Simulation summary

Q: What does DFT (r2SCAN) give for D019 Co₃Pt [P6₃/mmc]?
A: The highest magnetic moment on any atom is 2.05 μ_B, the magnetization is 1.47 T, the abs(P(EF)) is 43 % and the energy of the lowest non-ferromagnetic order relative to the ferromagnetic state is 98 meV per magnetic atom.
As measured, it has a saturation magnetisation of 1.382 T (hexagonal).

Task: estimate the DFT (r2SCAN) result for CoMoPt₂ [P2₁/m].
Answer: volume 14.3 Å3/atom

Q: What does r²SCAN+rVV10 give for Cr2ZrGeS6 [Fdd2]?
A: The formation energy per atom is -1.07 eV per atom.

Q: What does DFT (r2SCAN) give for BiMn3O6 [P-1]?
A: The formation energy per atom is -1.85 eV per atom.

Q: What does DFT (r2SCAN) give for N₂TiY₂ [P1]?
A: The highest magnetic moment on any atom is 1.00 μ_B, the magnetization is 0.00 T and the abs(P(EF)) is 0.00 %.

Q: What does r²SCAN+rVV10 give for In₂O₂Sn [Pbcm]?
A: The volume is 21.5 Å3/atom.

Q: What does HSE06, with r²SCAN's spin-orbit correction and a shift set by hand give for S₂Sb₂Se [Pnma] (light: 638, lifetime: 1, gap: HSE06, bands: semilocal, shift: 0.35) (remark: with an input set by hand)?
A: The calculated bandgap of the PV cell absorber is 1.69 eV.
In experiments on S2Sb2Se (alloy, Pnma), the band gap is 1.42 eV (film, optical transmission).

Task: estimate the DFT (r2SCAN) result for CoMo₃S₈ [P3m1].
Answer: formation energy per atom -0.80 eV per atom

Q: What does r²SCAN+rVV10 give for NiS₅Si₂ [Cmcm]?
A: The formation energy per atom is -0.64 eV per atom.

Q: What does r²SCAN+U give for FeO₇ScZn₄ [P6₃/mmc]?
A: The mass density is 5.21 g/cm3 and the energy relative to competing phases is 25 meV atom⁻¹.

Task: estimate the DFT (r2SCAN) result for La₃Na₄O₂₄SrTa₂V₆ [R32].
Answer: mass density 5.97 g/cm3, energy relative to competing phases 39 meV atom⁻¹, E_coh 6.20 eV per atom and total density of states (TDOS) at EF 0.21 per eV per atom

Task: estimate the r²SCAN+U result for Ir₂NiO₅ [Pnnm] (remark: the magnetic order is undecided).
Answer: highest magnetic moment on any atom 1.66 μ_B, magnetization 0.00 T, abs(P(EF)) 0.00 % and energy of the lowest non-ferromagnetic order relative to the ferromagnetic state -2 meV per magnetic atom